Computed values

With DFT-LDA, we obtain for a neutral cesium monovacancy (site 2 of 2) in Cl$_9$Cs$_3$P$_2$ in P$\bar{3}$m1 (calculated in a cell of 28 atoms) a computed max. energy gap near E$_F$ of 1.797 eV and a computed ε(lowest unoccupied) − ε(highest occupied) of 0.000 eV.
Calculations on C$_2$InV in Cm (ε$_{biaxial}$ = +1.5%, strain plane (11$\bar{2}$0) in the ordered-cell basis) with GGA-PBEsol yield a computed max. energy gap near E$_F$ of 0.595 eV and a computed ε(lowest unoccupied) − ε(highest occupied) of 0.595 eV.
With PBEsol+D3(BJ), we obtain for Te substituting for Se (site 2 of 3) in SnSSe in P3m1 (1 in 12) a computed max. energy gap near E$_F$ of 0.245 eV and a computed ε(lowest unoccupied) − ε(highest occupied) of 0.245 eV. When SnSSe (alloy, P-3m1) is measured, the band gap is 1.59 eV (nanostructure, diffuse reflectance).
With GGA-PBE, we obtain for an indium substitutional on cadmium in Cd$_2$SeTe in P$\bar{4}$m2 (1/16 substitution) a computed max. energy gap near E$_F$ of 0.243 eV and a computed ε(lowest unoccupied) − ε(highest occupied) of 0.000 eV.